Simulation summary

Crystal	Symmetry	Case	Method	Remark	Theoretical band-gap energy [eV]	experiment
Ga$_2$PAs	P3m1, No. 156	-	revPBE	-	1.0	Ga2PAs (alloy, F-43m): band gap = 2.0 eV (300 K)
AuCuSn2	P-3m1	(10-10) surface, 11.2 Å film	PBEsol	-	0.0	-
Al4PAs3	Cm	-	r2SCAN	-	2.1	-
FeSb$_2$ (iron diantimonide)	Pnnm, No. 58	(010) facet, film 16.1 angstroms in thickness	PBE	doubtful	0.0	bulk FeSb2 (Pnnm): band gap = 0.05 eV